DFT results

| Formula | Symmetry | Case | Method | Result | experimental value |
|---|---|---|---|---|---|
| Mg2Sc6O | Fm-3m | at 1.5 GPa | HSE06 hybrid DFT | volume per atom 20.5 Å³ per atom | - |
| S2Sb | C2/m | (001) biaxial strain, ε = -1.5% | DFT-LDA | theoretical bandgap energy 0.93 eV | - |
| SbInPAs | R3m | - | r2SCAN+rVV10 | theoretical bandgap energy 0.00 eV | - |
| AsNiV | Pnma | - | HISS | theoretical bandgap energy 0.00 eV | - |
| C10H4F2O2Te | Pnma | - | HSE06+D3 | theoretical bandgap energy 3.73 eV | - |
| Pt8Cd | I4/mmm | - | PET-MAD-S 1.6 (machine-learned potential) | bulk modulus K 202 GPa | - |
| AlAu2CuTe4 | Aem2 | - | DFT-LDA | D(E) averaged from about 0.4 eV below to about 0.4 eV above E_F 0.530 states/eV per atom | - |
| Nb6W | C2/m | - | r2SCAN meta-GGA | theoretical bandgap energy 0.00 eV | - |
| AgCaLaS2Se | Cmcm | - | AM05 | effective mass of electrons 0.88 m0 | - |
| Ge2Ni7Si2 | P3m1 | - | MACE-MPA-0 (machine-learned potential) | c44 37.40 GPa; Poisson's ratio (Voigt–Reuss–Hill average) 0.364; longitudinal sound velocity v_l (polycrystalline) 5.478 km/s; polycrystalline transverse sound velocity 2.532 km/s; elastic Debye temperature θ_D 369.5 K | - |
| C30H32N2O2 | P-1 | at p = 1 GPa | r2SCAN+D3(BJ) | lowest Γ-point phonon frequency excluding acoustic modes (imaginary reported as negative) 45.80 cm^-1 | - |
| AsB5P2Sb2 | P1 | P1 ordering, 56% unlike pairs | DD-RSH-CAM | theoretical bandgap energy 1.54 eV | - |
| LaMn7O12 | Im-3 | - | r2SCAN meta-GGA | D(E) averaged from about 0.4 eV below to about 0.4 eV above E_F 0.158 states/eV per atom; spin polarization near the Fermi level 99.51 %; maximum site-projected spin moment 3.901 μB | LaMn7O12 (monoclinic quadruple perovskite I2/m, C2/m): ordered moment 3.86 μB (for Mn, 1.5 K, neutron powder diffraction) |
| ordered CdS0.4Se0.2Te0.4 | Cm | - | Stillinger-Weber (force field) | bulk modulus K 50 GPa | - |
| Li2SrGeSe4 | I-42m | at 1.5 GPa | HSE06 hybrid DFT | lowest photon energy hν with α ≥ 10 μm⁻¹ 3.873 eV; R at 589 nm 17.55 %; optical constant n at 589 nm 2.442; k at 589 nm 0.000; optical constant n at 193 nm 2.663; k at 193 nm 1.774 | - |
| Mo5NbW4 | P4/mmm | - | r2SCAN meta-GGA | volume per atom 16.0 Å³ per atom | - |